Compound & Space group & Case & Theory & Result & observed \\
\hline
SrTi(BO3)2 & R-3c & - & r2SCAN & bulk modulus 120 GPa & - \\
Sr2CaAg2 & P4/mbm & - & r2SCAN & mass density 4.36 g/cm³; cohesive energy Ec 2.53 eV atom⁻¹; N(EF) 0.745 per eV per atom & - \\
TlFe2CrO6 & R3 & transition: Curie & r2SCAN+U fit to orders, mean field & mean-field TC from exchange constants fitted to the energies of magnetic configurations 676 K & - \\
CrW2O6 & Cm & - & r2SCAN+U & largest atom-resolved magnetic moment 2.52 μB; saturation magnetisation μ_0M_s 0.70 T; lowest energy among non-FM spin configurations, referenced to FM 9.9 meV per magnetic atom & - \\
CrRh6ZnC & F-43m & - & PBE & mass density 10.37 g/cm³; energy above the convex hull of competing phases 54 meV/atom; cohesive energy Ec 5.36 eV atom⁻¹; N(EF) 0.83 per eV per atom & - \\
CsCl-type ammonium chloride & P-43m & - & r2SCAN & mass density 1.58 g/cm³; cohesive energy Ec 3.24 eV atom⁻¹ & NH4Cl (Pm-3m): density 1.536 g/cm³ (298 K); NH4Cl (solid, Pm-3m): cohesive energy 1779.4 kJ/mol (298 K) \\
NaInV2Cl6 & P312 & - & r2SCAN & magnetic moment 0.00 μ_B/atom & - \\
Li4RuOsO7 & P1 & - & r2SCAN & magnetic moment 0.00 μ_B/atom & - \\
TiF2 (titanium(II) fluoride) & Fm-3m & - & a test of r2SCAN+U's magnetic order (no splitting calculated) & mean altermagnetic spin-splitting energy calculated with the HSE06 hybrid functional 0.000 eV & - \\
TlVI4 & P-1 & - & r2SCAN+U+rVV10 & volume per atom 36.3 A^3/atom & - \\
CaSi2 (calcium disilicide) & P63/mmc & - & r2SCAN & volume per atom 21.1 A^3/atom & CaSi2 (P-3m1): volume 22.25 Å³/atom (diffraction) \\
Ca2NiGe & Cmcm & - & r2SCAN & E_form -0.46 eV atom⁻¹ & - \\
Tm2Zr2O5Te2 & I4/mmm & - & a learned potential, on a structure that the potential relaxed and DFT didn't & volume of the MLFF-optimized structure without DFT optimization 19.26 A^3/atom; formation energy from a machine-learning potential on its own relaxed structure without DFT relaxation -3.089 eV atom⁻¹; MLIP energy above competing phases (MLIP-relaxed structure, no DFT relaxation) 91 meV/atom & - \\
DyB3O6 (dysprosium metaborate) & C2/c & - & r2SCAN+rVV10 & volume per atom 9.4 A^3/atom & - \\
V2MnBC2 & Cmcm & - & PBE & E_form -0.49 eV atom⁻¹ & - \\
K4P2O7 & P-31m & - & r2SCAN & mass density 2.71 g/cm³; cohesive energy Ec 4.70 eV atom⁻¹ & K4P2O7 (phase not stated): density 2.33 g/cm³ \\
FeF3 (ferric fluoride) & Immm & - & r2SCAN+U & volume per atom 16.9 A^3/atom & FeF3 (R-3c): volume 12.98 Å³/atom (diffraction) \\
Li4BrCl3 & Pm-3m & - & HSE06 & calculated direct gap Eg^dir 7.30 eV & - \\
Na3MoCl6 (sodium hexachloromolybdate(III)) & P-31c & - & PBE & volume per atom 26.0 A^3/atom & volume 25.05 Å³/atom (293 K, diffraction) \\
K2NiF4-type Rb2MgF4 & - & - & r2SCAN & rigidity modulus 23 GPa; Young's modulus E 59 GPa & - \\
NaZnAlN2 & P2/m & - & r2SCANh & magnetic moment 0.00 μ_B/atom & - \\
Ti2CuSb3 & P-4m2 & - & r2SCAN & bulk modulus 101 GPa & - \\
AgGaS2 (silver gallium disulfide) & Pmc21 & - & HSE06 & volume per atom 21.8 A^3/atom & AgGaS2 (I-42d): volume 21.15 Å³/atom (diffraction) \\
MgSn2(BO3)2 & R-3 & - & r2SCAN+rVV10 & rigidity modulus 32 GPa; Young's modulus E 75 GPa & - \\
CaCd4O5 & I4/m & - & HSE06 & calculated direct gap Eg^dir 2.59 eV & - \\
BiF3 (bismuth(III) fluoride) & Ama2 & - & PBEsol & E_form -2.40 eV atom⁻¹ & BiF3 (phase not stated): formation enthalpy -900 kJ/mol (298 K) \\
BaU2Te4 & Cmcm & - & PBE & calculated band-gap energy 0.00 eV & - \\
TlLaF6 & P21/m & - & r2SCAN & volume per atom 13.3 A^3/atom & - \\
CuBr (copper monobromide) & Cmcm & - & r2SCAN+D4 & volume per atom 21.2 A^3/atom & CuBr (F-43m): volume 23.03 Å³/atom (diffraction) \\
Cs3Rb2Br2Cl3 & I4/mmm & - & r2SCAN+rVV10 & mass density 4.07 g/cm³; energy above the convex hull of competing phases 14 meV/atom; cohesive energy Ec 3.28 eV atom⁻¹ & - \\
Ca3N2 (tricalcium dinitride) & P-3m1 & - & r2SCAN & volume per atom 17.1 A^3/atom & - \\
CaAlH5 (calcium pentahydridoaluminate) & C2/c & - & PBE & magnetic moment 0.00 μ_B/atom & - \\